Compound; Symmetry; System; experiment; Functional; Remark; Result
two-layer pseudowollastonite (CaSiO3); C2/c; -; -; DD-r²SCANH; -; "calculated maximum bandgap in the neighbourhood of the Fermi energy 8.647 eV; calculated energy gap between occupied and unoccupied states 8.647 eV"
TaTlF6; R-3m; neutral F self-interstitial (F_i), 24-atom supercell; -; DFT (PBEsol); -; "calculated maximum bandgap in the neighbourhood of the Fermi energy 3.660 eV; calculated energy gap between occupied and unoccupied states 0.315 eV"
AlBrI2; Cm; neutral Al interstitial, 36-atom cell; -; DD-r²SCANH; doubtful; calculated maximum bandgap in the neighbourhood of the Fermi energy 1.998 eV
VMo2Se5Te; -; free-standing 2D crystal; -; HSEsol; -; "calculated maximum bandgap in the neighbourhood of the Fermi energy 0.640 eV; calculated energy gap between occupied and unoccupied states 0.640 eV; largest on-site spin moment 1.224 μ_B"
β-InSe; -; substitutional Ti on the In site (Ti_In), 1 in every 16 substituted; InSe (P63/mmc): band gap 1.34 eV (as the energy of the lowest free exciton, at 17 K, by optical absorption, on a single crystal); B1WC; -; "calculated maximum bandgap in the neighbourhood of the Fermi energy 0.488 eV; calculated energy gap between occupied and unoccupied states 0.000 eV; total magnetic moment per cell 1 μ_B; largest on-site spin moment 0.824 μ_B"
Al2Na2SSe3; C2; substitutional Br on the S site (Br_S), 1 in every 6 substituted; -; vdW-DF3-opt1; -; "calculated maximum bandgap in the neighbourhood of the Fermi energy 2.401 eV; calculated energy gap between occupied and unoccupied states 0.000 eV"
SnS2; Fd-3m; -; SnS2 (CdI2 type, berndtite, P-3m1): band gap 2.2 eV; hybrid DFT (HSE06); -; "calculated maximum bandgap in the neighbourhood of the Fermi energy 2.073 eV; calculated energy gap between occupied and unoccupied states 2.073 eV"
BeRbI3; C2/m; -; -; DD-RSH-CAM; -; "calculated maximum bandgap in the neighbourhood of the Fermi energy 6.266 eV; calculated energy gap between occupied and unoccupied states 6.266 eV"
Zn2CdMg2O5; C2; neutral vacant O site (Va_O) (next to 2 Mg and 2 Zn), 30-atom supercell; -; DFT (PBEsol); -; "calculated maximum bandgap in the neighbourhood of the Fermi energy 1.617 eV; calculated energy gap between occupied and unoccupied states 1.617 eV"
Sn3HfO8; P2; neutral H interstitial defect (H_i), 24-atom supercell; -; hybrid DFT (HSE06); -; "calculated maximum bandgap in the neighbourhood of the Fermi energy 3.774 eV; calculated energy gap between occupied and unoccupied states 0.000 eV"
monoclinic CdCs2I4; P21/m; neutral vacant I site (Va_I) (3-fold site), 28-atom supercell; -; hybrid DFT (HSE06); -; "calculated maximum bandgap in the neighbourhood of the Fermi energy 1.763 eV; calculated energy gap between occupied and unoccupied states 1.286 eV; total magnetic moment per cell 1 μ_B; largest on-site spin moment 0.230 μ_B"
Ba2BO3Br; P-3m1; -; -; GW (G₀W₀@r²SCAN); -; "calculated maximum bandgap in the neighbourhood of the Fermi energy 4.958 eV; calculated energy gap between occupied and unoccupied states 4.958 eV"
Mg2Ge3O8; P63mc; -; -; DFT (PBEsol); -; "calculated maximum bandgap in the neighbourhood of the Fermi energy 2.757 eV; calculated energy gap between occupied and unoccupied states 2.757 eV"
CsSrF3; R-3c; neutral Li interstitial, 30-atom cell; -; DFT (r2SCAN); -; "calculated maximum bandgap in the neighbourhood of the Fermi energy 6.611 eV; calculated energy gap between occupied and unoccupied states 0.000 eV"
SnCaO3; Pnma; substitutional Na on the Ca site (Na_Ca), 1 in every 8 substituted; undoped SnCaO3 (perovskite, Pnma): optical gap 4.44 eV; DD-r²SCANH; -; "calculated maximum bandgap in the neighbourhood of the Fermi energy 3.827 eV; calculated energy gap between occupied and unoccupied states 1.056 eV; total magnetic moment per cell 1 μ_B; largest on-site spin moment 0.417 μ_B"
NbGaO4; I-4; -; -; hybrid DFT (HSE06); -; "calculated maximum bandgap in the neighbourhood of the Fermi energy 6.560 eV; calculated energy gap between occupied and unoccupied states 6.560 eV"